r²SCAN gives Co7Sn (Fm-3m) (on the lattice of Pd7Sn) a computed bandgap energy of 0.00 eV.

r²SCAN gives CsY2TlTe4 (P-6m2) (+2.4% biaxial strain in the (0001) plane) a volume per atom of 38.5 Å³/atom.

r²SCAN gives rhombohedral LaCuO₃ an optical reflectivity at a wavelength of 589 nm of 43.45 %, an index of refraction at 589 nm of 1.219, an absorption index k at 589 nm of 1.923, an index of refraction at 193 nm of 1.964 and an absorption index k at 193 nm of 1.051.

PET-OMat-S (machine-learned potential) gives Co₃Ni₄Pt (P2/m, #10) (remark: without LO-TO splitting) a highest-frequency Γ mode without LO–TO splitting of 261 cm^-1.

MACE-MPA-0 (machine-learned potential) gives Mg₆NAsBi₂ (Fm3̄m, #225) a formation energy per atom of -0.41 eV/atom.

GGA-PBEsol predicts that Co₂Rh₃Pt₂ (C2/m, #12) has a volume per atom of 13.2 Å³/atom.

GGA-PBEsol predicts that Rb₃TaTe₄ (I4̄3m, #217) has a computed bandgap energy of 1.30 eV.

HSE gives C₆H₈Br₂N₂Ni (P2/c, #13) (constrained to the C₆H₈Cl₂N₂Ni lattice) an electron effective mass m* of 1.75 mₑ.

PET-OMat-S (machine-learned potential) predicts that Nb₃VSi₂Sn₂ (P6̄m2, #187) has a formation energy per atom of -0.16 eV/atom.

r²SCAN predicts that Au₃AgIn₃Sb₂ (F222, #22) has a computed bandgap energy of 0.00 eV.

PET-MAD-S 1.6+D3(BJ) (machine-learned potential) predicts that ZrTeSe₄ (C2/m, #12) has a formation energy per atom of -0.78 eV/atom.

PET-OMAD-S (machine-learned potential) gives Ca₂W₂N₅ (C2/m, #12) a volume per atom of 14.4 Å³/atom.

HSE gives Mn₂CoS₂O₄ (Cm, #8) (uniaxial ε_[010] = +1.6%, ε_⊥ = 0) a density of states within about 0.2 eV of the Fermi energy of 0.194 states/eV per atom, a spin polarization near the Fermi level of 26.82 % and a maximum atom-resolved spin moment of 2.947 μ_B.

GGA-PBEsol predicts that Be2Zn2S3Se (P3m1) has an ε_s of 8.6.

Experiment gives Mg4Nb2O9 (P-3c1) a volume of 10.79 Å³/atom (diffraction). MACE-MPA-0 (machine-learned potential) gives Mg4Nb2O9 (P321) (P321 order with 8% unlike pairs) a volume per atom of 11.3 Å³/atom.

Measurements on TiSe2 (1T, normal state (1x1x1), P-3m1) at ambient pressure find a band gap of 0.08 eV (300 K, ARPES). rev-vdW-DF2 gives TiSe₂ (titanium(IV) selenide) (P6₃mc, #186) (pressure: 4 GPa) a computed bandgap energy of 0.00 eV.